First-principles data

PET-OMat-S (machine-learned potential) run on tantalum hafnium tungsten carbide TaHfWC₃ (I4mm, tetragonal) finished: lowest optical phonon frequency at Γ (imaginary shown as negative) = 104.4 cm^-1
rev-vdW-DF2 run on BN (P-6m2), +1% biaxial strain in the (0001) plane finished: lowest optical phonon frequency at Γ (imaginary shown as negative) = 52.09 cm^-1
DFT-PBEsol run on wurtzite aluminum arsenide finished: lowest optical phonon frequency at Γ (imaginary shown as negative) = 67.13 cm^-1, relative permittivity εr (electronic contribution, averaged over directions) = 9.542, mean long-wavelength refractive index = 3.089 [experimental value: AlAs (F-43m): refractive index 3.2 (300 K); AlAs (phase not stated): electronic permittivity 8.16 (printed as refractive index squared)]
SevenNet-0 (machine-learned potential) run on calcium scandium gallium carbide CaScGaC₂ (P-4m2, tetragonal) finished: lowest optical phonon frequency at Γ (imaginary shown as negative) = -74.52 cm^-1
GFN1-xTB (tight binding) run on GaP (P63mc), on the lattice of InP finished: lowest optical phonon frequency at Γ (imaginary shown as negative) = 76.43 cm^-1
DFT-PBE run on TaW2 (Fmmm), +2.4% biaxial strain in the (001) plane, other dimensions held finished: lowest optical phonon frequency at Γ (imaginary shown as negative) = 113.8 cm^-1
DFT-PBEsol run on ceria (CeO2) (Fm-3m), +0.5% biaxial strain in the (111) plane finished: lowest optical phonon frequency at Γ (imaginary shown as negative) = 274.3 cm^-1, relative permittivity εr (electronic contribution, averaged over directions) = 7.833, mean long-wavelength refractive index = 2.799, Δn (ne − no) = 0.023 [experimental value: unstrained CeO2 (Fm-3m): electronic permittivity 5.31 (single crystal, transmissivity and reflectivity); unstrained CeO2 (fluorite, Fm-3m): refractive index 2.2 (infrared)]
PET-OMat-S (machine-learned potential) run on Sn4SeTe3 (P4/mmm) finished: lowest optical phonon frequency at Γ (imaginary shown as negative) = -65.16 cm^-1
PET-OMAD-S (machine-learned potential) run on Hf₆NbC₄N₃ (R3m, rhombohedral) finished: lowest optical phonon frequency at Γ (imaginary shown as negative) = 62.71 cm^-1
MACE-MPA-0 (machine-learned potential) run on cubic magnesium germanide finished: lowest optical phonon frequency at Γ (imaginary shown as negative) = 207.8 cm^-1
DFT-PBE run on fluorite-type Al₂Cu (Fm-3m, cubic) finished: lowest optical phonon frequency at Γ (imaginary shown as negative) = 254.6 cm^-1
DFT (LDA) run on TiWO5 (I4mm) finished: lowest optical phonon frequency at Γ (imaginary shown as negative) = -180.6 cm^-1
PET-OMat-S (machine-learned potential) run on Ga2AlAs3 (Imm2) finished: lowest optical phonon frequency at Γ (imaginary shown as negative) = 75.57 cm^-1
MACE-MPA-0 (machine-learned potential) run on InGaAlSb3 (Cm) finished: lowest optical phonon frequency at Γ (imaginary shown as negative) = 39.92 cm^-1
DFT-PBE run on Al2PSb (P-4m2), -2.4% uniaxial strain along [100] finished: lowest optical phonon frequency at Γ (imaginary shown as negative) = 95.89 cm^-1
MACE-MPA-0 (machine-learned potential) run on copper indium gallium oxide Cu₂InGaO₄ (P-3m1, trigonal) finished: lowest optical phonon frequency at Γ (imaginary shown as negative) = 44.71 cm^-1
DFT-PBEsol run on lead niobium oxide PbNbO₃ (Pm-3m, cubic) finished: lowest optical phonon frequency at Γ (imaginary shown as negative) = 34.74 cm^-1
rigid-ion Morse (force field) run on Zn₂SnGeO₆ (R3, rhombohedral) finished: lowest optical phonon frequency at Γ (imaginary shown as negative) = 133.7 cm^-1
SevenNet-0 (machine-learned potential) run on ordered InP₀.₄Sb₀.₆ (I-4m2, tetragonal) finished: lowest optical phonon frequency at Γ (imaginary shown as negative) = 30.08 cm^-1
DFT-PBE run on ordered Mg₀.₅Zn₀.₅O (P3m1, trigonal), +0.5% biaxial strain in the (0001) plane finished: lowest optical phonon frequency at Γ (imaginary shown as negative) = 130.1 cm^-1, relative permittivity εr (electronic contribution, averaged over directions) = 3.779
DFT-PBEsol run on LiAlS₂ (lithium aluminum disulfide) (R3m, rhombohedral), on the lattice of LiAlSe2 finished: lowest optical phonon frequency at Γ (imaginary shown as negative) = 98.00 cm^-1
SevenNet-0 (machine-learned potential) run on Au2VCS (P-6m2) (remark: doubtful: it relaxed to a cell whose proportions differ from the given one's by over 8%) finished: lowest optical phonon frequency at Γ (imaginary shown as negative) = -338.5 cm^-1
PET-OMat-S (machine-learned potential) run on cubic tungsten trioxide, +0.8% biaxial strain in the (110) plane finished: lowest optical phonon frequency at Γ (imaginary shown as negative) = -102.6 cm^-1
DFT-PBEsol run on Ag₃VO₄ (silver orthovanadate) (C2/c, monoclinic), -1.5% biaxial strain in the (001) plane finished: lowest optical phonon frequency at Γ (imaginary shown as negative) = 42.71 cm^-1
EAM (force field) run on intermetallic TiMoCoAl (F-43m, cubic) finished: lowest optical phonon frequency at Γ (imaginary shown as negative) = 152.1 cm^-1
DFT-PBEsol run on Mg₄GeBr₄ (P-43m, cubic) finished: lowest optical phonon frequency at Γ (imaginary shown as negative) = -69.83 cm^-1, Δn (ne − no) = 0.000
DFT-PBEsol run on ordered Ta₀.₇₅Nb₀.₂₅S₂, isolated sheet, +3% biaxial strain in its plane finished: lowest optical phonon frequency at Γ (imaginary shown as negative) = 86.21 cm^-1
DFT-PBEsol run on GeSnSTe (P4/mmm, tetragonal) finished: lowest optical phonon frequency at Γ (imaginary shown as negative) = -147.0 cm^-1
PET-MAD-S 1.6 (machine-learned potential) run on B20 RuGe (P2₁3, cubic) finished: lowest optical phonon frequency at Γ (imaginary shown as negative) = 102.1 cm^-1
DFT-PBEsol run on tantalum vanadium selenide TaVSe₅ (Cmmm, orthorhombic) finished: lowest optical phonon frequency at Γ (imaginary shown as negative) = -111.3 cm^-1
DFT-PBE run on lithium manganese cobalt phosphide Li₂MnCoP₂ (P-4m2, tetragonal), -0.5% biaxial strain in the (001) plane finished: lowest optical phonon frequency at Γ (imaginary shown as negative) = 233.4 cm^-1
SevenNet-l3i5 (machine-learned potential) run on RbCsGeF₆ (P3m1, trigonal) finished: lowest optical phonon frequency at Γ (imaginary shown as negative) = 54.79 cm^-1